According to PBEsol, Ta$_{5}$SbAs$_{3}$ in Cm, monoclinic (+2% biaxial strain in the (001) plane) has a calculated electronic band gap of 0.0 eV.
At the HSE06@PBE level, Ga$_{6}$InAlN$_{8}$ in P$\bar{4}$2m, tetragonal (+1% biaxial strain in the (001) plane) shows a calculated electronic band gap of 2.7 eV.
At the r2SCAN+D3(BJ) level, ZrSnS$_{2}$Se$_{2}$ in Cm, monoclinic (+2.4% biaxial strain in the (100) plane) shows an average volume per atom of 25 A^3/atom.
At the PBE0 level, CuBr in P63/mmc shows a calculated minimum direct energy gap of 2.437 eV. Experimentally, CuBr (F-43m) has a band gap of 3.0 eV (approximate).
At the PBEsol level, SbCoO$_{2}$S in Pmm2, orthorhombic (remark: not the ground state) shows a net spin moment of 0.5 μ_B/atom.
According to r2SCAN, chalcopyrite AgGaSe$_{2}$ (-3.6% biaxial strain in the (001) plane) has an average volume per atom of 24 A^3/atom. Experimentally, unstrained AgGaSe2 (I-42d) has a volume of 24.26 Å³/atom (diffraction).
At the PBE level, Hf$_{2}$CSi in R$\bar{3}$m, rhombohedral shows a ΔE$_{f}$ of -0.7 eV per atom.
According to rev-vdW-DF2, molybdomenite (PbSeO$_{3}$) has an average volume per atom of 16 A^3/atom. When PbSeO3 (P21/m) is measured, the volume is 15.93 Å³/atom (diffraction).